At the PBEsol level, CaTiO3 (calcium titanate) in P4mm (using the PbTiO3 cell parameters) shows a lowest q = 0 optical phonon frequency ν_opt (minus sign if imaginary) of 132.5 cm^-1, an average electronic part of the relative permittivity of 5.154, an orientationally averaged refractive index in the long-wavelength limit of 2.270 and a ne − no of -0.156. In experiments on unstrained CaTiO3 (Pnma), the electronic permittivity is 5.7 (single crystal, infrared reflectivity fit). In experiments on unstrained CaTiO3 (perovskite, Pnma), the size of the birefringence is 0.017 (at 589 nm). In experiments on unstrained CaTiO3 (perovskite, optically isometric), the refractive index is 2.38 (at 589 nm, stabilised by a few per cent calcium aluminate in solid solution).
At the Stillinger-Weber (force field) level, ordered Hg0.5Zn0.5S in R3m shows a lowest q = 0 optical phonon frequency ν_opt (minus sign if imaginary) of 74.75 cm^-1.
At the WC level, TiSiO4 (titanium orthosilicate) in Cmmm shows a lowest q = 0 optical phonon frequency ν_opt (minus sign if imaginary) of 105.1 cm^-1.
According to PBEsol, CoAgAl2 in P4/mmm ((001)-plane biaxial strain: -3.6%) has a lowest q = 0 optical phonon frequency ν_opt (minus sign if imaginary) of 82.74 cm^-1.
At the PBE level, SrAu2 in P6/mmm ((0001) plane strained biaxially by -1.5%, remaining dimensions unchanged) shows a lowest q = 0 optical phonon frequency ν_opt (minus sign if imaginary) of 45.72 cm^-1.
At the LDA level, tetragonal rutile tin dioxide ((110)-plane biaxial strain: +1.5%) shows a lowest q = 0 optical phonon frequency ν_opt (minus sign if imaginary) of 67.01 cm^-1.
At the LDA level, NbMoS4 in P-6m2 (+3% biaxial strain in the (0001) plane) shows a lowest q = 0 optical phonon frequency ν_opt (minus sign if imaginary) of 26.10 cm^-1.
According to PBEsol+D3(BJ), Na2HCl in R-3m ((0001)-plane biaxial strain: -2.4%) has a lowest q = 0 optical phonon frequency ν_opt (minus sign if imaginary) of 147.2 cm^-1 and an average electronic part of the relative permittivity of 2.925.
According to GFN1-xTB (tight binding), C (carbon) in Fmmm (shear strain of +3% between the [010] and [001] directions) has a lowest q = 0 optical phonon frequency ν_opt (minus sign if imaginary) of 764.8 cm^-1.
At the MS2 level, a sheet of GeS (+1% biaxial strain in its plane) shows a lowest q = 0 optical phonon frequency ν_opt (minus sign if imaginary) of 93.95 cm^-1.
At the PET-MAD-S 1.6+D3(BJ) (machine-learned potential) level, wurtzite aluminum antimonide shows a lowest q = 0 optical phonon frequency ν_opt (minus sign if imaginary) of 47.37 cm^-1.
According to MACE-MPA-0 (machine-learned potential), IrCu in Cmmm has a lowest q = 0 optical phonon frequency ν_opt (minus sign if imaginary) of -88.88 cm^-1.
According to PBE, gray antimony (Sb) (6 GPa) has a lowest q = 0 optical phonon frequency ν_opt (minus sign if imaginary) of 75.29 cm^-1.
At the PW91 level, ordered K0.5Li0.5Te in P6_3/mmc (1.5 GPa) shows a lowest q = 0 optical phonon frequency ν_opt (minus sign if imaginary) of -39.39 cm^-1.
At the SevenNet-0 (machine-learned potential) level, Rb2MoPAs in Immm shows a lowest q = 0 optical phonon frequency ν_opt (minus sign if imaginary) of 35.17 cm^-1.
At the PET-MAD-S 1.6 (machine-learned potential) level, InGaPSb in Pmm2 (-0.8% biaxial strain in the (010) plane) shows a lowest q = 0 optical phonon frequency ν_opt (minus sign if imaginary) of 61.60 cm^-1.
At the PET-OMAD-S (machine-learned potential) level, CsKPb2Br6 in P4/mmm shows a lowest q = 0 optical phonon frequency ν_opt (minus sign if imaginary) of -59.42 cm^-1.
According to PBEsol, NiSi (nickel monosilicide) in Pmmn (uniaxial strain ε = -1.2% along [010]) has a lowest q = 0 optical phonon frequency ν_opt (minus sign if imaginary) of 182.5 cm^-1.
According to PBEsol, CdZn3S3Se in R3m has a lowest q = 0 optical phonon frequency ν_opt (minus sign if imaginary) of 60.63 cm^-1, an average electronic part of the relative permittivity of 6.505 and an orientationally averaged refractive index in the long-wavelength limit of 2.550.
According to GFN1-xTB (tight binding), Ga3AlAs3Sb in Cm has a lowest q = 0 optical phonon frequency ν_opt (minus sign if imaginary) of 29.02 cm^-1.
According to MACE-MPA-0 (machine-learned potential), ZrSiC2 in P63mc has a lowest q = 0 optical phonon frequency ν_opt (minus sign if imaginary) of 58.99 cm^-1.
At the PBEsol level, LiNO2 in Imm2 shows a lowest q = 0 optical phonon frequency ν_opt (minus sign if imaginary) of 131.6 cm^-1.
According to MACE-MPA-0 (machine-learned potential), AlWCo4 in F-43m has a lowest q = 0 optical phonon frequency ν_opt (minus sign if imaginary) of -46.71 cm^-1.
According to MACE-MPA-0 (machine-learned potential), Mo3Pd in Pm-3m has a lowest q = 0 optical phonon frequency ν_opt (minus sign if imaginary) of 129.7 cm^-1.